Simulation summary

crystal	space group	case	method	remark	result	expt.
platinum titanium tantalum oxide Pt3Ti2Ta2O12	Pn-3	(201) facet	r²SCAN	may be polar	E_surf 1.00 J/m2	-
full-Heusler Pd2LiSi	-	-	r²SCAN	-	mass per unit volume 8.00 g/cm^3; energy relative to the most stable decomposition products -28 meV atom⁻¹; E_coh 4.29 eV atom⁻¹; total density of states (TDOS) at EF 0.38 per eV per atom	-
(01-13)-oriented Th2O2S surface	P-3m1	-	r²SCAN	-	electron work function 1.96 eV	-
V5CuBiAg5Cs12Te24	P1	neutral v_Ag	r²SCAN+rVV10	-	net moment change per monovacancy (ΔM_vac) 0.94 Bohr magnetons	-
(210)-oriented intermetallic YbNiSn surface	Pnma	no spin	r²SCAN	-	electron work function 3.56 eV	-
strontium lanthanum gallium oxide SrLaGaO4	Cmcm	-	r²SCAN	-	self-trapped hole (STH) binding energy 0.69 eV; self-trapped hole (STH) level above Ev 2.05 eV	-
aluminum niobium oxide Al4Nb3O14	P-1	-	HSE06	-	calculated band gap Eg 1.88 eV	-
Al4Ni14Co26PrLiB12	R3m	-	r²SCAN	-	volume 9.9 Å³/atom	-
intermetallic W7Ni8Pd9	Pmmm	-	r²SCAN	with spin-orbit coupling	energy relative to the most stable decomposition products 63 meV atom⁻¹	-
magnesium zinc hafnium oxide Mg3Zn5Hf4O16	P2	-	revTPSS	-	mass per unit volume 6.91 g/cm^3	-
hafnium tin oxide HfSnO4	P2/c	(11-1) facet	r²SCAN	-	E_surf 1.39 J/m2	-
(01-18)-oriented InCaGe2Te4 surface	R-3m	-	r²SCAN	-	E_surf 0.25 J/m2	-
(201)-oriented Mg2Ag2SrLi4Na3Te8 surface	C2/m	-	r²SCAN	-	electron work function 4.71 eV	-
strontium tin oxide Sr3SnO	P6_3/mmc	-	the study of doping limits (r²SCAN+rVV10, against HSE06's band edges)	-	depth of the n-type pinning level below the bottom of the conduction band -0.27 eV; p-type pinning energy relative to the VBM -1.06 eV	-
thallium titanium tantalum oxide TlTiTaO6	P2_1/c	(11-3) facet	r²SCAN+U	-	E_surf 1.02 J/m2	-
HfTaO3N	P21	-	HSE06	-	formation energy per atom -2.78 eV atom⁻¹	-
La3Co4Si2B2Br	I-4m2	-	r²SCAN	-	magnetization M 0.00 μ_B/atom	-
barium lanthanum cadmium selenide BaLa2CdSe5	I4/mcm	(102) facet	r²SCAN+rVV10	-	E_surf 0.65 J/m2	-
zinc tantalum oxide Zn4Ta2O9	C2/c	-	HSE06	-	calculated band gap Eg 5.18 eV	-
intermetallic Y3NiPd	R3	-	r²SCAN	-	formation energy per atom -0.50 eV atom⁻¹	-
barium ruthenium tantalum oxide Ba8RuTa15O48	P312	-	HSE06	-	calculated band gap Eg 3.19 eV	-
chalcopyrite MgGeSb2	-	-	r²SCAN+rVV10	-	rigidity modulus 20 GPa; tensile modulus 53 GPa	-
scheelite-type VDyO4	-	-	HSE06	4f levels left out	calculated smallest direct band-gap energy Eg,dir 4.36 eV	VDyO4 (I41/amd): optical gap 3.72 eV (roughly, at an unstated temperature, by diffuse reflectance, on a polycrystal)
titanium molybdenum indium carbide TiMo2In2C2	P3m1	-	r²SCAN	-	mass per unit volume 7.90 g/cm^3; energy relative to the most stable decomposition products 159 meV atom⁻¹; E_coh 5.36 eV atom⁻¹; total density of states (TDOS) at EF 0.44 per eV per atom	-
KGaPo2	I4/mcm	-	HSE06	-	calculated band gap Eg 0.93 eV	-
CaSO4	P6_222	-	r²SCAN+rVV10	-	formation energy per atom -2.42 eV atom⁻¹	formation enthalpy -340.64 kcal/mol (α, soluble)
praseodymium tin telluride Pr5Sn2Te2	I4/mmm	-	r²SCAN	-	formation energy per atom -1.19 eV atom⁻¹	-
TiPbCa2Si2O10	P-1	-	r²SCAN	-	formation energy per atom -2.85 eV atom⁻¹	-
A-type Sm2O3	-	-	r²SCAN	-	volume 14.7 Å³/atom	Sm2O3 (C2/m): volume 14.97 Å³/atom (diffraction)
barium tungsten nitride BaW4N6	Pmm2	-	r²SCAN+rVV10	-	mass per unit volume 11.58 g/cm^3; energy relative to the most stable decomposition products -80 meV atom⁻¹; E_coh 6.68 eV atom⁻¹; total density of states (TDOS) at EF 0.13 per eV per atom	-
bismuth platinum telluride Bi4PtTe3	R-3m	-	r²SCAN+D4	-	volume 31.7 Å³/atom	-
Pd3Te2	P21/m	-	r²SCAN	-	volume 21.5 Å³/atom	-